1. CsMnBr₃ [P6₃/mmc]: r2SCANh isotropic modulus of rigidity 6.23 GPa, E_iso 16.4 GPa, orientation-averaged Poisson's ratio 0.321, elastic modulus C11 28.1 GPa, elastic modulus C12 9.7 GPa, elastic modulus C13 5.4 GPa
2. wolframite-type InTaO₄: AM05 isotropic modulus of rigidity 70.8 GPa, E_iso 188 GPa, orientation-averaged Poisson's ratio 0.324, elastic modulus C11 254 GPa, elastic modulus C12 147 GPa, elastic modulus C13 145 GPa
3. alpha-SnSe [Pnma]: r2SCAN isotropic modulus of rigidity 15.9 GPa, E_iso 39.1 GPa, orientation-averaged Poisson's ratio 0.226, elastic modulus C11 39.0 GPa, elastic modulus C12 8.8 GPa, elastic modulus C13 12.1 GPa; vs experiment: shear modulus = 16 GPa (α), Young's modulus = 39 GPa (α), Poisson's ratio = 0.37 (ultrasonic pulse echo)
4. IrAs3 [Im-3]: vdW-DF2 isotropic modulus of rigidity 68.3 GPa, E_iso 165 GPa, orientation-averaged Poisson's ratio 0.209, elastic modulus C11 193 GPa, elastic modulus C12 45.2 GPa, elastic modulus C13 45.2 GPa
5. GdFe3(BO3)4 [R32]: PBE isotropic modulus of rigidity 48.9 GPa, E_iso 133 GPa, orientation-averaged Poisson's ratio 0.358, elastic modulus C11 286 GPa, elastic modulus C12 166 GPa, elastic modulus C13 93.6 GPa
6. cubic BaSnO₃ [Pm3̄m]: r2SCAN+D4 isotropic modulus of rigidity 104 GPa, E_iso 258 GPa, orientation-averaged Poisson's ratio 0.234, elastic modulus C11 299 GPa, elastic modulus C12 92.6 GPa, elastic modulus C13 92.6 GPa; vs experiment: shear modulus = 99.9 GPa (ceramic, 298 K, 95% dense), Young's modulus = 244 GPa (cubic, ceramic, 298 K, about 95% dense), Poisson's ratio = 0.22 (ceramic, 298 K, 95% dense, derived from measured E and G)
7. ErVO₄ [I4₁/amd]: r2SCAN+D3 isotropic modulus of rigidity 57.9 GPa, E_iso 154 GPa, orientation-averaged Poisson's ratio 0.333, elastic modulus C11 283 GPa, elastic modulus C12 56.6 GPa, elastic modulus C13 94.8 GPa; vs experiment: C11 = 256.6 GPa (Brillouin scattering), C12 = 53 GPa (Brillouin scattering), C13 = 79 GPa (Brillouin scattering)
8. Li₂B₄O₇ [I4₁cd]: vdW-DF3-opt2 isotropic modulus of rigidity 44.5 GPa, E_iso 97.7 GPa, orientation-averaged Poisson's ratio 0.0980, elastic modulus C11 130 GPa, elastic modulus C12 -4.8 GPa, elastic modulus C13 23.9 GPa; vs experiment: C11 = 135 GPa (single crystal, constant electric field), C12 = 1.5 GPa (tetragonal), C13 = 29.7 GPa (single crystal, 298 K)
9. beta-Ga₂O₃: r2SCAN0 isotropic modulus of rigidity 86.6 GPa, E_iso 227 GPa, orientation-averaged Poisson's ratio 0.310, elastic modulus C11 268 GPa, elastic modulus C12 136 GPa, elastic modulus C13 150 GPa; vs experiment: shear modulus = 88 GPa (β, single crystal), Young's modulus = 261 GPa (β, single crystal, nanomechanical resonators), Poisson's ratio = 0.31 (single crystal, resonant ultrasound spectroscopy)
10. LaB₆ [Pm3̄m]: optB88-vdW isotropic modulus of rigidity 131 GPa, E_iso 314 GPa, orientation-averaged Poisson's ratio 0.200, elastic modulus C11 468 GPa, elastic modulus C12 28.0 GPa, elastic modulus C13 28.0 GPa; vs experiment: Young's modulus = 393 GPa, Poisson's ratio = 0.2, C11 = 474 GPa (single crystal, 200 K, ultrasonic), C12 = 18 GPa (single crystal, 200 K, ultrasonic)
11. YAB (YAl₃(BO₃)₄) [R32]: PBE0 isotropic modulus of rigidity 91.1 GPa, E_iso 238 GPa, orientation-averaged Poisson's ratio 0.306, elastic modulus C11 417 GPa, elastic modulus C12 213 GPa, elastic modulus C13 97.4 GPa; vs experiment: C11 = 404.7 GPa (295 K, ultrasonic pulse-echo), C12 = 211.4 GPa (295 K, ultrasonic pulse-echo), C13 = 97.5 GPa (295 K, ultrasonic pulse-echo)
12. Cs₂HgCl₄ [Pnma]: optB88-vdW isotropic modulus of rigidity 3.58 GPa, E_iso 9.86 GPa, orientation-averaged Poisson's ratio 0.379, elastic modulus C11 35.9 GPa, elastic modulus C12 9.4 GPa, elastic modulus C13 7.9 GPa
13. K₂Zn(CN)₄ [Fd3̄m]: rev-vdW-DF2 isotropic modulus of rigidity 3.84 GPa, E_iso 10.8 GPa, orientation-averaged Poisson's ratio 0.405, elastic modulus C11 26.1 GPa, elastic modulus C12 15.3 GPa, elastic modulus C13 15.3 GPa
14. diamond cubic Si [Fd-3m]: r2SCAN+D3 isotropic modulus of rigidity 69.0 GPa, E_iso 168 GPa, orientation-averaged Poisson's ratio 0.214, elastic modulus C11 169 GPa, elastic modulus C12 62.3 GPa, elastic modulus C13 62.3 GPa; vs experiment: shear modulus = 66.5 GPa, Young's modulus = 160 GPa (300 K, nominal value), Poisson's ratio = 0.22 (diamond, single crystal), C11 = 165.7 GPa (cubic, single crystal), C12 = 64 GPa (cubic, single crystal, 298 K), C13 = 63.9 GPa (single crystal, literature standard; sample axes, axes 1 and 2 not cube axes)
15. geikielite (MgTiO₃): r2SCANh isotropic modulus of rigidity 98.3 GPa, E_iso 250 GPa, orientation-averaged Poisson's ratio 0.274, elastic modulus C11 356 GPa, elastic modulus C12 150 GPa, elastic modulus C13 93.5 GPa
16. Fe₄O₅ [Cmcm]: revPBE isotropic modulus of rigidity 52.2 GPa, E_iso 142 GPa, orientation-averaged Poisson's ratio 0.356, elastic modulus C11 279 GPa, elastic modulus C12 121 GPa, elastic modulus C13 108 GPa